DFT results

When S substituting for N (5-fold site) in tetragonal Ta4N5 (tantalum nitride) [I4/m, tetragonal] (1-in-20 replacement) is calculated with DFT (PBEsol), the substitution energy is 2.43 eV.
We ran DFT (PBE) on rhombohedral Mg2Al3InS8 (magnesium aluminum indium sulfide) [R-3m, rhombohedral] and found that its static dielectric constant is 11.4.
We ran GFN1-xTB (tight binding) on Sb substituting for Se (site 1 of 3) in trigonal TiMoSSe3 [P3m1, trigonal] (1-in-12 replacement) (remark: doubtful: it relaxed to a cell whose proportions differ from the given one's by over 8%) and found that its density of states within about 0.4 eV of the Fermi level is 0.554 states/eV per atom.
When a (010) slab of orthorhombic GeSiO4 [Cmmm, orthorhombic] (15.3 Å thick) is calculated with HSE03, the electron affinity is 4.89 eV.
We ran DFT (r2SCAN) on TaVWN3 [P-6] and found that its density of states within about 0.4 eV of the Fermi level is 0.521 states/eV per atom.
We ran r2SCAN+D3(BJ)-ATM on a neutral Mg-on-Ti antisite in a sheet of MgTiO3 (30-atom cell) (remark: doubtful) and found that its electron affinity is 4.79 eV.
We ran optB88-vdW on monoclinic GaScAl2N4 (gallium scandium aluminum nitride) [Pm, monoclinic] and found that its hole mass (harmonic mean over directions) is 2.977 m_e.
We ran PBE+D3(BJ) on a two-dimensional (2D) nanosheet of trigonal VPt3Se8 (vanadium platinum selenide) [P-3m1, trigonal] (2L) and found that its cleavage energy is 0.72 J/m2.
When a (111) film of TiPt3 (about 9 Å thick, with Pd for the outermost Pt) is calculated with DFT (PBE), the work function is 4.90 eV.
When orthorhombic TiTaSi4 (titanium tantalum silicide) [Amm2, orthorhombic] is calculated with BLYP, the density of states within about 0.2 eV of the Fermi level is 0.421 states/eV per atom.
When a neutral Sr vacancy in SrCa [P4/mmm] (32-atom cell, Sr-rich) is calculated with DFT (PBE) (remark: doubtful: it includes the strain energy of another functional's geometry), the formation energy is 1.12 eV.
We ran MACE-MPA-0 (machine-learned potential) on a neutral Ge vacancy (site 2 of 2) in SiGe2N4 [P21/m] (28-atom cell, from the pure elements) and found that its formation energy is 8.88 eV.
When the (11-20) surface of KCaCO3F [P-6m2] (12.9 Å film) is calculated with DFT (PBE), the calculated band gap is 3.94 eV.
When a neutral missing O atom (site 3 of 3) in monoclinic manganese(II) metavanadate [C2/m, monoclinic] (27-atom simulation cell) is calculated with DFT (PBEsol), the mean outward shift of the defect site's first shell of neighbours is -0.024 Å and the largest shift of a host atom is 0.199 Å.
We ran r2SCAN+D3(BJ) on monoclinic Ga3Te2Se [Cm, monoclinic] and found that its calculated smallest direct gap is 0.980 eV. Experiment gives Ga3Te2Se (alloy, C2/m) a band gap of 1.78 eV (nanostructure, room-temperature photoluminescence).
When a (010) slab of sinoite (disilicon dinitride oxide) (5.5 Å thick) is calculated with DFT (PBE), the mean distance to the nearest neighbour is 1.640 Å, the distance between the film's outermost nuclei is 4.246 Å and the shortest distance between two atoms is 1.615 Å.